[r2SCAN+rVV10] rock-salt europium(II) selenide: lattice constant a = 6.078 Å; vs expt.: a = 6.17 Å (rock-salt)
[AM05] cubic Laves phase LuFe2: lattice constant a = 7.000 Å; vs expt.: a = 7.222 Å (C15 Cu2Mg type)
[r2SCAN+rVV10] B11 ZrAg (space group P4/nmm): lattice constant a = 3.466 Å, lattice constant c = 6.578 Å; vs expt.: a = 3.468, c = 6.603 Å (diffraction)
[GGA-PBE] wurtzite BeO (space group P63mc): lattice constant a = 2.716 Å, lattice constant c = 4.411 Å; vs expt.: a = 2.698 Å
[r²SCAN] Ta5Ge3 (space group I4/mcm): lattice constant a = 6.626 Å, lattice constant c = 12.016 Å; vs expt.: a = 6.6, c = 12.01 Å (α, tetragonal)
[AM05] Fe-Mn-Ga compound Fe2MnGa (space group Fm-3m): lattice constant a = 5.603 Å
[optB86b-vdW] scheelite-type PWO (space group I4_1/a): lattice constant a = 5.483 Å, lattice constant c = 12.060 Å; vs expt.: a = 5.46, c = 12.05 Å (stolzite)
[PBE+U] Na3WO4Cl (space group P4/nmm): lattice constant a = 7.604 Å, lattice constant c = 5.411 Å; vs expt.: a = 7.518, c = 5.36 Å (293 K, diffraction)
[optB88-vdW] Ca4Al6WO16 (space group I-43m): lattice constant a = 9.393 Å; vs expt.: a = 9.29 Å (diffraction)
[SCAN] cadmium chromium selenide spinel: lattice constant a = 10.781 Å; vs expt.: a = 10.721 Å (spinel)
[HSE] LiCuVO4 (lithium copper vanadate) (space group Imma): lattice constant a = 5.617 Å, lattice constant b = 5.751 Å, lattice constant c = 8.906 Å; vs expt.: a = 5.648, b = 5.786, c = 8.694 Å (single crystal, 1.6 K, single-crystal neutron diffraction, on the paper's own axes)
[RPBE] Ti-Co-Sn compound TiCoSn (space group F-43m): lattice constant a = 6.003 Å; vs expt.: a = 6.009 Å (diffraction)
[r2SCAN+U] Sr2Co2O5 (strontium cobalt oxide) (space group Ima2): lattice constant a = 16.047 Å, lattice constant b = 5.494 Å, lattice constant c = 5.382 Å; vs expt.: a = 5.47, b = 5.574, c = 15.745 Å (brownmillerite, on the paper's own axes)
[HSE] scheelite-type europium(II) tungstate: lattice constant a = 5.447 Å, lattice constant c = 11.983 Å; vs expt.: a = 5.411, c = 11.936 Å (scheelite type)
[revPBE+D3] CeSi (cerium monosilicide) (space group Pnma): lattice constant a = 8.061 Å, lattice constant b = 3.798 Å, lattice constant c = 5.738 Å; vs expt.: a = 8.3, b = 3.955, c = 5.952 Å (diffraction, on the paper's own axes)
[GGA-PBE] NaB15 (sodium boride) (space group Imma): lattice constant a = 5.845 Å, lattice constant b = 10.296 Å, lattice constant c = 8.413 Å; vs expt.: a = 5.847, b = 10.298, c = 8.415 Å (diffraction, on the paper's own axes)
[r2SCAN+rVV10] VOCl (vanadium(III) oxide chloride) (space group Pmmn): lattice constant a = 3.292 Å, lattice constant b = 3.746 Å, lattice constant c = 7.903 Å; vs expt.: a = 3.295 Å (powder X-ray Rietveld refinement, on the paper's own axes)
[r²SCAN] HgSO4 (mercuric sulfate) (space group Pmn2_1): lattice constant a = 6.642 Å, lattice constant b = 4.792 Å, lattice constant c = 4.845 Å; vs expt.: a = 6.581, b = 4.785, c = 4.821 Å (diffraction, on the paper's own axes)
[HSE06+D3] Tl2TeI6 (space group P2_1/c): lattice constant a = 7.622 Å, lattice constant b = 8.104 Å, lattice constant c = 13.425 Å, cell angle β = 123.77 degrees; vs expt.: a = 7.765, b = 8.174, c = 13.756 Å (X-ray powder diffraction, on the paper's own axes)
[r²SCAN] Ba3V2O8 (barium orthovanadate) (space group R-3m): lattice constant a = 5.810 Å, lattice constant c = 21.468 Å; vs expt.: a = 5.762, c = 21.29 Å (Sr3(PO4)2 type, single crystal, X-ray diffraction)
[MS2] skutterudite CoAs3 (space group Im-3): lattice constant a = 8.149 Å; vs expt.: a = 8.18 Å (cubic)
[B3LYP] rock-salt ThC (space group Fm-3m): lattice constant a = 5.419 Å; vs expt.: a = 5.346 Å (fcc)
[r²SCAN] orpiment (arsenic(III) sulfide) (space group P2_1/c): lattice constant a = 4.476 Å, lattice constant b = 10.074 Å, lattice constant c = 12.212 Å, cell angle β = 111.04 degrees; vs expt.: a = 4.22, b = 9.57, c = 11.46 Å (monoclinic layered orpiment, powder XRD, on the paper's own axes)
[r2SCANh] lanthanum orthoferrite (LaFeO3): lattice constant a = 5.565 Å, lattice constant b = 7.840 Å, lattice constant c = 5.539 Å; vs expt.: a = 5.563, b = 7.843, c = 5.552 Å (diffraction, on the paper's own axes)